Compound	Space group	System	Method	Remark	Result	experiment
Mg₂Cd₂Se₃Te	P3m1	+2.4% biaxial strain in the (0001) plane	SevenNet-0+D3(BJ) (machine-learned potential)	without LO-TO splitting	highest Γ-point phonon frequency 286 cm^-1	-
W₃TaSe₃Te₅	Pm	-	DFT (LDA)	-	N(E) within ~0.4 eV of EF 0.336 states/eV per atom	-
ScPb₂SbO₆	P4/mmm	+3.6% biaxial strain in the (100) plane, other dimensions held	DFT-PBE	-	strain energy 33.42 meV atom⁻¹; average in-plane stress (tensile positive) 9.882 GPa	-
Eu₅Zn₅In	P-6m2	-	PBE+U	-	maximum spin magnetic moment on a single atom 6.780 μ_B	-
NbSiC₂	P3m1	-	PW91	-	N(E) within ~0.4 eV of EF 0.358 states/eV per atom	-
CsBr	P63/mmc	-	DFT-PBEsol	-	formation energy per atom -1.86 eV per atom	CsBr (Pm-3m): formation enthalpy = -400 kJ/mol (298 K)
KLaTi₂O₆	Amm2	-	SevenNet-l3i5 (machine-learned potential)	-	volume 12.3 Å^3/atom	-
orthorhombic PtSi	Pnma	at 12 GPa	PET-MAD-S 1.6 (machine-learned potential)	-	volume 14.2 Å^3/atom	PtSi (Pnma) at ambient pressure: volume = 14.95 Å³/atom (diffraction)
Y₂O₃	P2₁/m	+0.75% biaxial strain in the (010) plane	DFT-PBE	-	me* 1.00 m₀	-
Hf₃ZrO₈	P-4m2	-1% biaxial strain in the (100) plane	HSE06@PBE	-	calculated Eg 6.29 eV	-
GeZr3O8	Pmm2	-	DFT-PBE	-	volume 11.5 Å^3/atom	GeZr3O8 (I-42m): volume = 10.91 Å³/atom (diffraction)
CuAgBr₂	R3m	-3% uniaxial strain along [0001], other dimensions held	DFT-PBEsol	-	calculated Eg^dir 0.373 eV	-
TaNb₂C₃	R32	+3% uniaxial strain along [0001]	PET-MAD-S 1.6 (machine-learned potential)	without LO-TO splitting	highest Γ-point phonon frequency 492 cm^-1	-
NaNO₂	Imm2	-1.6% uniaxial strain along [001]	DFT-PBEsol	-	εs 5.0	unstrained NaNO2 (Imm2): static permittivity = 8 (single crystal, 300 K, largest value)
LaCr₂B₆	Immm	-	SevenNet-l3i5 (machine-learned potential)	without LO-TO splitting	highest Γ-point phonon frequency 878 cm^-1	-
Co₂Si	P6₃/mmc	at 16 GPa	rev-vdW-DF2	-	volume 9.9 Å^3/atom	Co2Si (Pnma) at ambient pressure: volume = 10.89 Å³/atom (diffraction)